{"compound": "Ba5Nb4O15", "space_group": "P-3m1", "method": "MACE-MPA-0 (machine-learned potential)", "average volume per atom [Å3/atom]": 15.1, "experiment": "volume 14.28 Å³/atom (298 K, diffraction)"}
{"compound": "GdP5", "space_group": "P21/m, #11", "method": "GGA-PBEsol", "average volume per atom [Å3/atom]": 19.6, "experiment": "volume 20.33 Å³/atom (diffraction)"}
{"compound": "Mg2NF", "space_group": "Fd-3m, #227", "method": "PET-MAD-S 1.6 (machine-learned potential)", "average volume per atom [Å3/atom]": 10.9, "experiment": "Mg2NF (I41/amd): volume 11.00 Å³/atom (diffraction)"}
{"compound": "Ag2GeS2Se", "space_group": "Cmc21, #36", "method": "PET-OMat-S (machine-learned potential)", "average volume per atom [Å3/atom]": 24.2}
{"compound": "Ba2SnPb3Te6", "space_group": "Cm, #8", "method": "GGA-PBEsol", "average volume per atom [Å3/atom]": 35.8}
{"compound": "ordered In0.75Ga0.25Sb0.25As0.75", "space_group": "Pm, #6", "method": "r²SCAN", "average volume per atom [Å3/atom]": 29.2}
{"compound": "ordered Zn2MgIn0.25Ga0.75", "space_group": "P-1, #2", "method": "GGA-PBEsol", "average volume per atom [Å3/atom]": 17.0}
{"compound": "TaW3Mo2", "space_group": "P4/mmm", "method": "vdW-DF3-opt1", "average volume per atom [Å3/atom]": 15.9}